[DFT (PBE)] Y2HfGeO7 [Cm, no. 8]: average volume per atom = 12.8 Å^3/atom
[DFT (PBE)] Bi2ScLuO6 [P3m1]: average volume per atom = 14.0 Å^3/atom
[MEAM (force field)] Pd4Ni3 [R-3m, no. 166], (0001) in-plane biaxial strain of +1%: average volume per atom = 13.5 Å^3/atom
[MACE-MPA-0 (machine-learned potential)] ordered Hf0.2Zr0.4Ti0.4O2 [R-3m, no. 166]: average volume per atom = 10.5 Å^3/atom
[PET-OMat-S (machine-learned potential)] FeCo2NiB4 [Pm, no. 6], (010) in-plane biaxial strain of -2%: average volume per atom = 7.7 Å^3/atom
[r2SCAN meta-GGA] PbSi2C2Sn [Imm2, no. 44], pressurized to 3 GPa: average volume per atom = 17.5 Å^3/atom
[DFT (PBEsol)] NbW3 [P4/mmm, no. 123]: average volume per atom = 16.1 Å^3/atom
[DFT (PBEsol)] Ba3Sr [P63/mmc]: average volume per atom = 57.1 Å^3/atom
[DFT (PBEsol)] Pb2ZrTiO6 [P4mm]: average volume per atom = 13.4 Å^3/atom
[PET-MAD-S 1.6 (machine-learned potential)] Sc5Y2N7 [R-3m, no. 166]: average volume per atom = 12.2 Å^3/atom
[r2SCAN+D3(BJ)] H4ScNF4 [I4/mcm], at 6 GPa (remark: doubtful): average volume per atom = 8.9 Å^3/atom [measured: H4ScNF4 (Pnma) at ambient pressure: volume = 10.73 Å³/atom (93 K, diffraction)]
[DFT-LDA] Li2NiH4 [I4/mmm, no. 139]: average volume per atom = 7.7 Å^3/atom